Computed values

When VMnCo<sub>6</sub> (P-6m2, #187) is calculated with r2SCAN, the cell volume per atom is 10.2 Å3/atom. We ran r2SCAN on MnPdN2 (I-42d) (remark: doubtful: the cell's symmetry or starting geometry may have kept it from a lower structure) and found that its electronic DOS in a window of about ±0.2 eV centered on the Fermi energy is 0.777 states/eV per atom. When Hf<sub>2</sub>SnSSe<sub>5</sub> (P3m1, #156) (ε<sub>biax</sub> = -2% in the (0001) plane) is calculated with r2SCAN0, the theoretical smallest direct gap is 2.619 eV. When Zr<sub>4</sub>NbC<sub>3</sub>N<sub>2</sub> (R-3m, #166) is calculated with PBEsol, the electronic DOS in a window of about ±0.2 eV centered on the Fermi energy is 0.232 states/eV per atom. When Ag<sub>3</sub>In<sub>2</sub>Sn<sub>2</sub> (I4mm, #107) (ε<sub>biax</sub> = +2% in the (001) plane) is calculated with SCAN, the theoretical energy band gap is 0.00 eV. We ran HSE06 on Zr<sub>3</sub>AlN (Cmcm, #63) (+1.5% uniaxial deformation along [001]) and found that its electronic DOS in a window of about ±0.2 eV centered on the Fermi energy is 0.379 states/eV per atom, its elastic strain energy is 2.684 meV/atom and its stress along the uniaxial loading direction (positive for tension) is 3.197 GPa. We ran PBEsol on CrPt<sub>9</sub>Ag<sub>2</sub> (P4/mmm, #123) (↑↓↑↓ spin stacking of (100) planes) and found that its magnetic moment per atom is 0.00 Bohr magnetons per atom. When Ag2B2S3Se (P1) (P1 order with 42% unlike pairs) is calculated with r2SCAN, the cell volume per atom is 16.8 Å3/atom. When ZrMn<sub>6</sub>GaSn<sub>5</sub> (P-6m2, #187) is calculated with r2SCAN, the C13 is 36.05 GPa, the C33 is 179.1 GPa, the C44 is 49.42 GPa, the highest spin moment of any atom is 3.741 μ_B, the VRH Poisson's ratio is 0.207 and the longitudinal wave velocity of the polycrystalline aggregate is 4.457 km/s. We ran r2SCAN on Ta<sub>4</sub>CoNi (F222, #22) and found that its electronic DOS in a window of about ±0.4 eV centered on the Fermi energy is 0.845 states/eV per atom and its ΔE relative to the Cmme configuration is -2.807 meV/atom. We ran PBEsol on TaNbCo4Mo2 (P-4m2) and found that its cell volume per atom is 13.1 Å3/atom. We ran HISS on CdI<sub>2</sub> (R-3m, #166) and found that its theoretical smallest direct gap is 3.616 eV. As measured, CdI2 (P63mc) has a smallest direct gap of 3.8 eV (at an unstated temperature, by optical reflectivity, on a single crystal). We ran WC on PbCdSn<sub>2</sub>S<sub>4</sub> (I4/mmm, #139) and found that its theoretical energy band gap is 0.00 eV. When PdCu4Ag (F-43m) is calculated with r2SCAN, the cell volume per atom is 13.1 Å3/atom. We ran PBEsol on SrAl<sub>2</sub>TiO<sub>6</sub> (R32, #155) and found that its hole conductivity effective mass (directional harmonic mean) is 1.332 m0. We ran BEEF-vdW on Co<sub>4</sub>Pd<sub>3</sub>Ni<sub>3</sub> (P3m1, #156) and found that its theoretical energy band gap is 0.00 eV. We ran LDA on Co<sub>2</sub>NiGe (P4/mmm, #123) (remark: doubtful: it relaxed to a cell whose proportions differ from the given one's by over 8%) and found that its magnetic moment per atom is 0.00 Bohr magnetons per atom. We ran DD-RSH-CAM on hexagonal SrNiO<sub>3</sub> (ε<sub>biax</sub> = +2.4% in the (11-20) plane) and found that its theoretical energy band gap is 4.02 eV. When NbSn<sub>2</sub>S<sub>3</sub>Te<sub>2</sub>Se (Cm, #8) is calculated with HSE06+D3(BJ) (remark: doubtful: it includes the strain energy of another functional's geometry), the enthalpy of formation is -0.35 eV atom⁻¹. We ran LDA on ZnIr<sub>2</sub>Ge (Fm-3m, #225) and found that its electronic DOS in a window of about ±0.2 eV centered on the Fermi energy is 0.390 states/eV per atom and its mean carrier speed at the Fermi energy is 3.419 10⁵ m/s. We ran PBEsol on RbCuF<sub>6</sub> (R-3m, #166) (in the RbAgF<sub>6</sub> lattice) (remark: doubtful) and found that its electron effective mass m* is 3.66 m0. When Na<sub>2</sub>AgF<sub>3</sub> (P-3m1, #164) is calculated with PBEsol, the lowest ω<sub>opt</sub>(Γ) (< 0 if imaginary) is 69.18 cm-1, the mean high-frequency relative permittivity is 2.573 and the direction-averaged n(0) is 1.604. When La<sub>4</sub>ScSbSe<sub>2</sub> (P2/m, #10) is calculated with SevenNet-l3i5 (machine-learned potential) (remark: doubtful: it relaxed to a cell whose proportions differ from the given one's by over 8%), the bulk modulus B<sub>0</sub> is 41 GPa. We ran r2SCAN+D3(BJ) on C<sub>10</sub>H<sub>10</sub>Br<sub>2</sub>CdN<sub>6</sub>O<sub>2</sub> (P-1, #2) (remark: doubtful) and found that its electron effective mass m* is 4.64 m0.